First-principles data

formula	space group	method	remark	result	expt.
MoSi2-type Hf2Cu	I4/mmm	MS2	-	average volume per atom 18.0 Å³ per atom	volume = 18.64 Å³/atom (diffraction)
Rb2CuVS4	Fddd	GGA-PBE	-	average volume per atom 28.0 Å³ per atom	volume = 26.55 Å³/atom (293 K, diffraction)
YGa2	P6/mmm	BLYP	-	average volume per atom 22.2 Å³ per atom	volume = 21.10 Å³/atom (diffraction)
LaFe4Sb12	Im-3	BEEF-vdW	-	elastic tensor component C33 178 GPa; elastic tensor component C44 44.7 GPa; elastic tensor component C66 44.7 GPa	-
BaFe2Se3	Pnma	GGA-PBEsol	in its own antiferromagnetic order	magnetic moment per atom 0.00 Bohr magnetons per atom	-
celestine (SrSO4)	Pnma	vdW-DF2	-	average volume per atom 13.7 Å³ per atom	volume = 12.83 Å³/atom (diffraction)
brownmillerite-type Ca2Fe2O5	-	HSE06	-	elastic tensor component C33 229 GPa; elastic tensor component C44 71.7 GPa; elastic tensor component C66 68.2 GPa	-
NbCo3	P63mc	r²SCAN0	-	unit-cell parameter a 4.721 angstrom; lattice parameter c 16.481 angstrom	-